Computed values

According to DFT-r2SCAN, Al2Ga2SbAs3 (Pmm2) (-0.75% biaxial strain in the (001) plane) has a volume of 24.1 Å³/atom. According to vdW-DF3-opt1, tetragonal Hf2RuZn intermetallic (P4/mmm) has a volume of 16.9 Å³/atom. According to DFT-HSE06, BeGeN2 (I-42d) has a volume of 9.1 Å³/atom. At the DFT-PBEsol level, rhombohedral lithium ruthenium fluoride LiRuF6 (R-3) shows a volume of 13.3 Å³/atom. At the OFR2 level, hexagonal PdNi5 intermetallic (P-6m2) shows a volume of 11.3 Å³/atom. According to PET-OMAD-S (machine-learned potential), rock salt yttrium monophosphide has a volume of 22.0 Å³/atom. As measured, it has a volume of 22.69 Å³/atom (diffraction). At the optB88-vdW level, TaPt (Pmma) shows a volume of 16.5 Å³/atom. At the DFT-PBEsol level, orthorhombic LaYS3 (lanthanum yttrium sulfide) (Cmcm) shows a volume of 23.6 Å³/atom. According to DFT-r2SCAN, tetragonal Pt3Cd intermetallic (P4/mmm) has a volume of 16.1 Å³/atom. At the PET-MAD-S 1.6+D3(BJ) (machine-learned potential) level, YNiSb (F-43m) (-2.4% biaxial strain in the (001) plane) shows a volume of 20.0 Å³/atom. Experiment gives unstrained YNiSb (F-43m) a volume of 20.96 Å³/atom (diffraction). At the DFT (LDA) level, monoclinic Ag2CdGeS2Te2 (C2) shows a volume of 25.7 Å³/atom. At the PET-OMAD-S (machine-learned potential) level, tetragonal magnesium cadmium mercury sulfide MgCdHg2S4 (I-42m) shows a volume of 24.4 Å³/atom.